When electrons in Zr2Ni2InBi in I-42d is calculated with r²SCAN + spin-orbit coupling (remark: The undoped crystal's own electrons and holes change the coefficient by 10 μV/K or more up to 10¹⁹ per cm³ at 600 K and up to 10²⁰ at 900 K, and the second set's often at heavier doping and lower temperature too. Those values hang on the gap, and on giving electrons and holes the same relaxation time. HSE06 gives these bands a gap of 0.50 eV), the Seebeck coefficient at 900 K (doping 1e+18 per cm³) is -170 μV/K, the Seebeck coefficient at 900 K (doping 1e+19 per cm³) is -242 μV/K, the Seebeck coefficient at 900 K (doping 1e+20 per cm³) is -297 μV/K and the Seebeck coefficient at 900 K (doping 1e+21 per cm³) is -131 μV/K.
We ran r²SCAN+rVV10 on AgSb2F12 in P-1 (remark: without LO-TO splitting) and found that its top optical phonon is 700 cm-1. Experimentally, it has a highest zone-centre phonon of 718 cm⁻¹ (Raman spectroscopy).